Computed values

We ran DFT (r2SCAN) on ScAlO3 (space group R3c) and found that its volume is 9.8 Å³ per atom. When ScAlO3 (Pnma) is measured, the volume is 9.30 Å³/atom (293 K, diffraction).

We ran DFT (r2SCAN) on MnFeGe (space group P3̄m1) and found that its magnetic moment is 0.56 μB per atom.

When Fe₄O₅ (space group C2) is calculated with r2SCAN+U, the bulk modulus is 112 GPa. When Fe4O5 (high-pressure Fe4O5, Cmcm) is measured, the bulk modulus is 185.7 GPa (X-ray diffraction under compression).

We ran r2SCAN+rVV10 on Mn₃AlAs₃ (space group P4₂/mnm) and found that its density is 4.77 g/cm³ and its cohesive energy is 3.62 eV/atom.